Calculated properties

MoSSe (space group P-3m1), +4.5% uniaxial strain along [0001], other dimensions held
functional: LDA
energy relative to the unstrained structure: 3.713 meV per atom
axial stress under uniaxial loading (tensile positive): 1.492 GPa

In2ScAlO6 (space group P4/mmm), at 10 GPa
functional: PBEsol
cell volume per atom: 11 Å³ per atom

CrBr₂ (space group P3̄m1, #164)
functional: r2SCAN
electronic DOS g(EF): 1.476 states/eV per atom
average Fermi velocity: 1.379 10⁵ m/s
spin polarization near the Fermi level: 100 %
largest single-site spin moment (m_max): 3.538 μB

TiSi₂O₆ (space group C2, #5), +1.5% biaxial strain in the (001) plane, other dimensions held
functional: r²SCAN+D3(BJ)
energy relative to the unstrained structure: 1.283 meV per atom
half-trace of the in-plane stress tensor (compression negative): 0.966 GPa

Ge₃N₄ (space group I4̄3d, #220)
functional: HSE06@PBE
calculated direct gap Eg,dir: 2.885 eV

heazlewoodite (Ni₃S₂), +1.5% biaxial strain in the (0001) plane
functional: PBE
out-of-plane strain ε⊥ for the (0001) orientation: -0.963 %

MoSeTe (space group Pm)
functional: LDA
directionally averaged hole effective mass (harmonic mean): 1.132 m0

Ba₃ZrSn₂O₉ (space group P3̄m1, #164)
functional: rigid-ion Morse (force field)
lowest Γ-point phonon frequency excluding acoustic modes (imaginary reported as negative): 105.9 cm⁻¹

ordered Ge₀.₃₇₅Si₀.₆₂₅ (space group Cm, #8)
functional: LDA
remark: doubtful: it includes the strain energy of another functional's geometry
E_f: 0.0 eV/atom

ordered Hg₀.₇₅Zn₀.₂₅S₀.₅Se₀.₅ (space group P3m1, #156)
functional: HSE06
calculated bandgap: 0.4 eV

TiMoCo₂Si₂ (space group Pmc2₁, #26)
functional: PBEsol
a: 3.587 Å
b-axis lattice constant: 6.859 Å
lattice constant c: 6.025 Å
mass per unit volume: 7.121 g/cm^3
mean NN distance: 2.344 Å

Li₂InPTe (space group P4/mmm, #123)
functional: PBEsol
lowest Γ-point phonon frequency excluding acoustic modes (imaginary reported as negative): -41.78 cm⁻¹

SrSnHfZrO₆ (space group R3m, #160)
functional: PBE
remark: doubtful
electron effective mass: 0.93 m0

wurtzite InSb
functional: PET-MAD-S 1.6+D3(BJ) (machine-learned potential)
cell volume per atom: 34 Å³ per atom
experiment: InSb (F-43m): volume 33.85 Å³/atom (diffraction)

WS₂ (space group P6₃/mmc, #194), +1% uniaxial strain along [11-20]
functional: GW (G₀W₀@PBE)
calculated bandgap: 1.4 eV
experiment: unstrained WS2 (2H, P63/mmc): band gap 1.3 eV (bulk)

A15 Ta₃Au, +1.5% biaxial strain in the (001) plane, other dimensions held
functional: PBEsol
mean NN distance: 2.683 Å
shortest center-to-vertex distance in the Au coordination polyhedron: 2.904 Å
longest Au bond length in the first coordination shell: 2.935 Å